Rh4Zn3Sn in I4/mmm; DFT-HSE06; mean density of states in a window of roughly ±0.2 eV centred on EF 0.254 states/eV per atom
MoCo2Pt in I4/mmm, pressurized to 10 GPa; EAM (force field) (remark: doubtful); volume per atom 12.5 Å³/atom
Mg4RuZn3 in P4/mmm; PET-OMat-S (machine-learned potential); GH 29.90 GPa; Hill-averaged Young's modulus 76.62 GPa; second-order elastic constant C11 78.68 GPa; second-order elastic constant C12 57.43 GPa; second-order elastic constant C13 41.65 GPa; second-order elastic constant C33 87.28 GPa
MgAg2F8 in I422; G0W0+BSE; optical transition energy (median) 7.355 eV
Zn5CdS2Se4 in P1; mBJ; calculated min. direct gap 2.810 eV
Hf4Co2Cu in R-3m, -2.4% uniaxial strain parallel to [0001]; PBEsol+DMFT; calculated band gap Eg 0.00 eV
ZrAuIn in P-43m; PET-OMAD-S (machine-learned potential); volume per atom 23.0 Å³/atom
beta-arsenic telluride; HSE12; calculated band gap Eg 0.51 eV [measured: As2Te3 (monoclinic, C2/m): band gap 1.0 eV (0 K)]
PtIr5Al6 in Cmmm; PET-OMat-S (machine-learned potential); B0 217 GPa
Fe2PdMn6 in C2/m, +0.8% (001) biaxial strain; DFT-PBEsol (remark: not the ground state; doubtful); unit-cell edge length a 7.977 angstrom; b-axis length 3.519 angstrom; cell length c 7.539 angstrom; density 9.123 g/cm^3; mean nearest-neighbour distance 2.407 angstrom; min. Mn–1NN distance 2.370 angstrom
C6H8N2O2 in P21/c, pressurized to 1.5 GPa; r2SCAN+D3(BJ); volume per atom 7.8 Å³/atom [measured: C6H8N2O2 (P21/c) at ambient pressure: volume 9.13 Å³/atom (100 K, diffraction)]
Sr2Hf2ZrO8 in C2/m; DFT-r2SCAN; conduction-band effective mass 1.19 m0
zinc oxide (ZnO) in P3m1, +2.4% (0001) biaxial strain; DFT-PBEsol; conduction-band effective mass 0.12 m0 [measured: unstrained ZnO (phase not stated): electron mass 0.27 m_e (4 K)]
SnPtS4 in P2/m; optB88-vdW (remark: without LO-TO splitting); highest-frequency Γ mode without LO–TO splitting 323 1/cm
TiNiGe in P-62m, -0.8% biaxial strain in the (10-10) plane; DFT (LDA); mean density of states in a window of roughly ±0.2 eV centred on EF 0.671 states/eV per atom
Ti3Si5C8 in P3m1, +2% (11-20) biaxial strain; DFT-HSE06; εzz (z normal to the (11-20) plane) -0.969 %